DFT results

Q: What does DFT-r2SCAN give for orthorhombic MoW3Si2 (No. 42) (constrained to the Ta3MoSi2 lattice)?
A: The average nearest-neighbor distance ⟨d_NN⟩ is 2.587 Å and the mean bond length between the W site and its 15 nearest neighbours is 2.993 Å.

Q: What does CHGNet 0.3.0 (machine-learned potential) give for Ruddlesden–Popper Sr3V2O7 (I4/mmm)?
A: The V/N is 13.0 Å3/atom.

Q: What does DFT-r2SCAN give for rhombohedral Ag2Cu3Pt2 (No. 160)?
A: The DOS within ~0.2 eV of E_F is 0.337 states/eV per atom.

Q: What does DFT-PBEsol give for MgMnSe2 (P-4m2) (at 1.5 GPa)?
A: The maximum atom-resolved spin moment is 4.260 Bohr magnetons, the magnetocrystalline anisotropy energy (MAE, easy axis positive) is 0.028 meV/atom, the uniaxial magnetocrystalline anisotropy constant K_u (positive for easy axis) is 0.183 MJ/m³ and the orbital moment m_orb of the most strongly magnetic element is 0.013 Bohr magnetons.

Task: estimate the DFT-PBEsol result for tetragonal MgAt2 (No. 122).
Answer: ΔE_f -0.94 eV/atom

Q: What does PET-MAD-S 1.6 (machine-learned potential) give for rhombohedral In4BAs4Sb (No. 160)?
A: The single-crystal elastic constant C44 is 24.36 GPa, the Poisson's ratio from the Hill-averaged bulk and shear moduli is 0.331, the empirically estimated Vickers hardness is 3.236 GPa, the polycrystalline longitudinal sound velocity is 3.910 km/s, the transverse acoustic velocity v_T in polycrystalline form is 1.965 km/s and the θ_D from elastic constants is 219.6 K.

Q: What does AM05 give for tetragonal AuBaP (No. 119)?
A: The DOS within ~0.2 eV of E_F is 0.151 states/eV per atom.

Task: estimate the PET-MAD-S 1.6 (machine-learned potential) result for tetragonal SnZnNa2S4 (No. 121).
Answer: ΔE_f -0.98 eV/atom

Q: What does r²SCAN+SOC give for orthorhombic ZnHg3Se2Te2 (No. 25)?
A: The ΔE_f is -0.34 eV/atom.

Q: What does vdW-DF-cx give for hexagonal CdCoSc3 (No. 194)?
A: The calculated band gap E_g is 0.00 eV.

Q: What does DD-r²SCANH give for trigonal CaCsSbCl6 (No. 149) (biaxial ε_∥ = +1%, (0001) plane)?
A: The calculated E_g^dir is 5.982 eV and the median photon energy of the optical transitions is 10.76 eV.

Q: What does DFT-r2SCAN give for cubic CoCa8 (No. 225) (+0.75% strain applied along the [110] axis)?
A: The E_strained − E_unstrained is 0.213 meV/atom and the applied uniaxial stress (σ > 0 for tension) is 0.216 GPa.

Task: estimate the HSEsol result for monoclinic CrHf5N6 (No. 12) (remark: not the ground state).
Answer: net spin moment 0.22 Bohr magnetons per atom

Q: What does DFT (LDA) give for tetragonal Al5Mn2Mo (No. 139)?
A: The DOS within ~0.2 eV of E_F is 0.637 states/eV per atom, the spin polarization around the Fermi energy is -4.90 % and the maximum atom-resolved spin moment is 2.119 Bohr magnetons.

Q: What does mBJ give for cubic Sr6N2BiAs (No. 225) (constrained to the Sr6N2BiSb lattice)?
A: The hole effective mass (harmonic mean over directions) is 0.317 m₀.

Q: What does DFT-HSE06 give for orthorhombic lead(II) oxide (PbO) (No. 31)?
A: The calculated band gap E_g is 2.55 eV.
Experiment gives PbO (tetragonal alpha-PbO, P4/nmm) a band gap of 1.9 eV (optical measurement).

Task: estimate the DFT-PBEsol result for orthorhombic scandium(III) sulfide (Sc2S3) (No. 70) (at a pressure of 1.5 GPa) (remark: doubtful).
Answer: electron effective mass m* 0.39 m₀

Task: estimate the DFT-r2SCAN result for ZrPd5Ga (P4/mmm) (+2% uniaxial strain along [001]).
Answer: cell length a 3.989 Å, lattice constant c 7.117 Å, ρ 10.16 g/cm³, average nearest-neighbor distance ⟨d_NN⟩ 2.611 Å, shortest Ga–neighbor distance in the first coordination shell 2.526 Å and maximum distance from Ga to its first-shell neighbors 2.526 Å

Q: What does DFT (LDA) give for orthorhombic niobium trialuminide (NbAl3) (No. 25)?
A: The optical reflectivity at a wavelength of 589 nm is 56.91 %, the refractive index n (λ = 589 nm) is 4.844, the optical constant k at λ = 589 nm is 3.289, the refractive index n (λ = 193 nm) is 0.754 and the optical constant k at λ = 193 nm is 2.833.

Task: estimate the DFT-HSE06 result for NaLa2Se3 (P-3m1).
Answer: DOS within ~0.2 eV of E_F 0.241 states/eV per atom

Task: estimate the DFT-PBEsol result for monoclinic InBa2SbP (No. 11) (at a pressure of 0.5 GPa).
Answer: DOS within ~0.2 eV of E_F 0.473 states/eV per atom

Task: estimate the DFT-PBEsol result for rhombohedral Al4AgGdGe2 (No. 166).
Answer: DOS within ~0.2 eV of E_F 0.326 states/eV per atom, spin polarization around the Fermi energy -34.01 % and maximum atom-resolved spin moment 6.957 Bohr magnetons

Task: estimate the DFT-r2SCAN result for tetragonal RhLi4O4 (No. 87).
Answer: V/N 10.4 Å3/atom

Task: estimate the r²SCAN+SOC result for tetragonal Al3AgCd4 (No. 123).
Answer: V/N 19.2 Å3/atom